[r2SCAN] InRhZr (P-62m), (10-10) facet: surface energy = 1.63 J/m2
[rev-vdW-DF2] AlN2Y3 (P6_3/mmc): net moment = 0.00 μB/atom
[r2SCAN] Tl4AgGaTe4 (P-42m): calculated least direct gap = 1.04 eV
[r2SCAN] GeS3Sc4 (I4/mmm): net moment = 0.00 μB/atom
[r2SCAN] AsB2P (P-4m2): shear modulus = 154 GPa, Young's modulus = 347 GPa
[r²SCAN+rVV10] SnGeSe2 (P21/c), (010) surface: surface energy = 0.26 J/m2
[DD-r²SCANH] KPS2 (Cc): excess of the least direct gap over the band gap by DD-r2SCANH = 0.05 eV
[RPBE against the same mixture relaxed again] AlSbTeZn (R3m), compare: mixture: energy in RPBE above the mixture of its competing phases = 7 meV per atom
[r²SCAN+rVV10] Heusler HfRu2Sn: calculated band gap = 0.00 eV
[r2SCAN] CaGe2RuTc (I-4m2): net moment = 0.00 μB/atom
[r2SCAN] CRe2Ta3Ti (Fd-3m): energy of formation = -0.47 eV/atom
[r2SCAN] AlB2-type B2Gd: density = 7.96 g/cm³, energy above competing phases = 64 meV/atom, cohesive energy = 5.99 eV/atom, states at Fermi level = 0.42 per eV per atom; vs experiment: density = 7.92 g/cm³ (hexagonal)
[r²SCAN+rVV10] AlSeSi (R-3m): shear modulus = 24 GPa, Young's modulus = 60 GPa
[r²SCAN+rVV10] BiSb (I4mm): density = 8.42 g/cm³, energy above competing phases = 20 meV/atom, cohesive energy = 2.67 eV/atom, states at Fermi level = 0.06 per eV per atom; vs experiment: BiSb (R-3m): density = 8.392 g/cm³ (284.15 K, specific gravity of Bi-Sb alloy)
[r²SCAN+rVV10] ReSb2Ta7W2 (P-4m2): density = 16.38 g/cm³, energy above competing phases = 127 meV/atom, cohesive energy = 7.50 eV/atom, states at Fermi level = 0.56 per eV per atom
[PBEsol] CInTiZr (P6_3mc), (10-10) facet: work function = 3.91 eV
[r²SCAN+rVV10] RbGaSnTe4 (P4/nbm): shear modulus = 8 GPa, Young's modulus = 20 GPa
[r2SCAN] LaO5S2Ti2Y (I4mm): bulk modulus = 133 GPa
[r²SCAN with independent particles and HSE06's gap, at 589 nm] Ag2O4W (Pnnm): birefringence at 589 nm, if that lies below the direct gap = 0.104, refractive index at 589 nm, if that lies below the direct gap = 2.26
[r²SCAN+rVV10] Ge4S6Si (Cc), (20-1) facet (remark: may be polar): surface energy = 0.26 J/m2
[HSE06] Cu3AgP8 (P1): calculated least direct gap = 1.55 eV
[HSE06] As2SiZn (P-42c): calculated least direct gap = 1.27 eV; vs experiment: As2SiZn (I-42d): smallest direct gap = 2.12 eV (300 K, reflectance spectra)
[r2SCAN] CNTi2 (R-3m): redness a* less yellowness b* = 9.0
[r²SCAN, at 300 K with vibrations] CoO2 (Pnnm): volume at 300 K with vibrations by r2SCAN = 8.55 Å³ per atom; vs experiment: CoO2 (Cm): volume = 10.12 Å³/atom (diffraction)